First-principles data

Cu₂K₃Rb₃O₂ (No. 115) / SevenNet-0 (machine-learned potential) / Hill shear modulus 10.37 GPa / Young's modulus (Voigt–Reuss–Hill average) 26.23 GPa / C11 33.65 GPa / C12 10.96 GPa / C13 11.19 GPa / C33 33.70 GPa
ZnBe₃S₂Te₂ (No. 160) / PBEsol+D3(BJ) / volume 18.7 Å^3/atom
VNbTa₂O₁₀ (No. 6), -1% isotropic strain within the (100) plane / r2SCAN meta-GGA (remark: doubtful) / mh* (harmonic average over directions) 2.415 m₀
α-beryllium dichloride (No. 72), +4.5% [001] uniaxial strain / rev-vdW-DF2 / calculated direct band gap 6.382 eV
BiBaSe₂Br (No. 107) / SevenNet-l3i5 (machine-learned potential) (remark: doubtful: it relaxed to a cell whose proportions differ from the given one's by over 8%; without LO-TO splitting) / maximum zone-center phonon frequency (no LO-TO splitting) 153 cm⁻¹
Pb2SnTiO6 (Pmm2) / DFT (PBE) / unit cell dimension a 3.875 Å / b lattice parameter 7.747 Å / length of lattice vector c 4.958 Å / density ρ 7.553 g/cm³ / nearest-neighbor distance averaged over all atoms 2.042 Å / shortest Ti–X distance (X in the first shell) 1.736 Å
MgZnSn4O10 (Amm2), -2% biaxial strain in the (001) plane / rigid-ion Morse (force field) / strain energy 10.53 meV/atom / average of the two in-plane principal stresses (tension taken as positive) -6.703 GPa
zinc(II) selenide (ZnSe) (No. 129), +1.5% isotropic strain within the (001) plane / PBE+D3(BJ) / volume 21.6 Å^3/atom [expt.: unstrained ZnSe (F-43m): volume = 22.76 Å³/atom (diffraction)]
TiZrBa₂O₆ (No. 123), +2% biaxial (001) strain at constant perpendicular cell length / DFT (PBEsol) / calculated bandgap energy 2.06 eV [expt.: unstrained TiZrBa2O6 (alloy, Pm-3m): band gap = 3.3 eV (diffuse reflectance)]
CaHgZn2S4 (P3m1) / MACE-MPA-0 (machine-learned potential) (remark: without LO-TO splitting) / maximum zone-center phonon frequency (no LO-TO splitting) 338 cm⁻¹
hcp Hf (P63/mmc), +0.75% biaxial strain in the (10-10) plane / DFT (PBEsol) / D(E) averaged from about 0.2 eV below to about 0.2 eV above EF 0.810 states/eV per atom / mean Fermi velocity ⟨vF⟩ 3.871 10⁵ m/s / strain energy 1.737 meV/atom / average of the two in-plane principal stresses (tension taken as positive) 1.700 GPa
TiGeO₄ (No. 14), lattice parameters set to SnGeO₄ values / DFT (PBE) (remark: without LO-TO splitting) / maximum zone-center phonon frequency (no LO-TO splitting) 679 cm⁻¹
HfSi2C3 (Cmc21) / PET-OMAD-S (machine-learned potential) / Hill shear modulus 88.95 GPa / Young's modulus (Voigt–Reuss–Hill average) 231.2 GPa / isotropic Poisson ratio (VRH) 0.300 / longitudinal sound velocity vl (polycrystalline) 6.994 km/s / aggregate shear-wave velocity VS 3.741 km/s / elastic Debye temperature θD 546.6 K
half-Heusler ZrNiSn (F-43m) / PET-OMat-S+D3(BJ) (machine-learned potential) / lowest zone-centre optic mode frequency (negative when imaginary) 202.7 cm⁻¹
Cu₆Pt (No. 166), -2% isotropic strain within the (0001) plane / r2SCAN meta-GGA / out-of-plane strain ε⊥ for the (0001) orientation 1.630 %
Zn₂Co₃O₈ (No. 186) / SevenNet-0+D3(BJ) (machine-learned potential) / volume 9.9 Å^3/atom
cobalt monotelluride (CoTe), freestanding sheet / DFT (PBEsol) (remark: doubtful) / D(E) averaged from about 0.2 eV below to about 0.2 eV above EF 1.178 states/eV per atom
Ge₅Si₃ (No. 160), +1.5% isotropic strain within the (0001) plane / GFN1-xTB (tight binding) / volume 23.9 Å^3/atom
Nb2CrCo3 (P63/mmc) / r2SCAN meta-GGA / volume 12.7 Å^3/atom
InGa2P2As (I-4m2) / r2SCAN meta-GGA / calculated direct band gap 0.977 eV
Ge2SeS (P4/mmm) / DFT (PBE) / volume 21.4 Å^3/atom
ZrNb3Si4 (Pm) / PET-OMat-S (machine-learned potential) / volume 16.1 Å^3/atom
TiSiC₂ (No. 156), -2% isotropic strain within the (0001) plane / DFT-LDA / strain energy 8.866 meV/atom / average of the two in-plane principal stresses (tension taken as positive) -6.248 GPa
V₂In₂O₃S₃ (No. 5) / vdW-DF-C09 / net magnetization 0.38 μB/atom